DFT results

With PBEsol, we obtain for PdCo8Fe3 [P2/m, no. 10] (-2% biaxial strain in the (010) plane) a density of states within about 0.4 eV of the Fermi level of 1.124 states/eV per atom, a spin polarisation near the Fermi level of -41.53 %, a largest spin moment on one atom of 2.589 μB and a mean in-plane stress, positive in tension of -5.605 GPa.

Calculations on ordered In0.75Sc0.25N [P3m1, no. 156] (on the lattice of In3AlN4) with LDA yield a mean electron mass of 0.13 m_e.

With PET-OMat-S (machine-learned potential), we obtain for Pb5C4Ge [Imm2] a lowest optical phonon at the zone centre (negative if imaginary) of 43.19 cm⁻¹.

Calculations on Sc2BiLuO6 [R32, no. 155] with PBE yield a density of 7.264 g/cm³, a mean distance to the nearest neighbour of 2.131 Å, a lattice constant a of 5.712 Å, a lattice constant c of 13.83 Å and a mean distance from the Lu site to its 3 nearest neighbours of 2.163 Å.

With SevenNet-l3i5 (machine-learned potential), we obtain for cubic cadmium telluride a volume of 36.4 Å³/atom. As measured, it has a volume of 34.01 Å³/atom (diffraction).

With PBE+U, we obtain for Mn2Pb3Si4O14 [P321, no. 150] an energy of formation of -2.43 eV/atom.

With RPBE, we obtain for Re2GaCsO6 [P4/mmm, no. 123] (+1.12% shear strain between [100] and [001]) a net moment of 0.03 μB/atom.

With PBE, we obtain for a 2D slab of chromium triiodide an electron affinity of 4.53 eV.

With PBEsol, we obtain for Sc2ZrAs2S2 [Pmmm] (-3% biaxial strain in the (010) plane) a lattice constant a of 5.010 Å, a lattice constant b of 5.313 Å, a lattice constant c of 5.142 Å, a density of 4.793 g/cm³, a mean distance to the nearest neighbour of 2.514 Å and a shortest distance from As to its first shell of neighbours of 2.505 Å.

Calculations on a 2D slab of WSeTe (+2.25% uniaxial strain along a shortest lattice vector, other dimensions held) with LDA (remark: doubtful) yield an ionization energy of 5.59 eV.

With GFN1-xTB (tight binding), we obtain for NbW7 [P-4m2, no. 115] (+1.6% uniaxial strain along [100]) a volume of 17.6 Å³/atom.

Calculations on AgCoSr2 [P4/mmm, no. 123] with PBEsol yield a theoretical band gap of 0.00 eV.

Calculations on Pb4SSe2Te [C2/m, no. 12] (+1% uniaxial strain along [010]) with PBEsol yield a volume of 29.0 Å³/atom.

With LAK, we obtain for ZrN [P63/mmc] a volume of 12.4 Å³/atom. In the lab, ZrN (Fm-3m) shows a volume of 11.99 Å³/atom (diffraction).

Calculations on B20 MnSi [P213] (+1.2% uniaxial strain along [110]) with LDA yield a net moment of 0.49 μB/atom. Experiment gives unstrained MnSi (P213) a saturation moment per atom of 0.2 μB (magnetization measurement).

With r²SCAN, we obtain for Mn3LiF7 [C2/c, no. 15] a largest spin moment on one atom of 4.610 μB.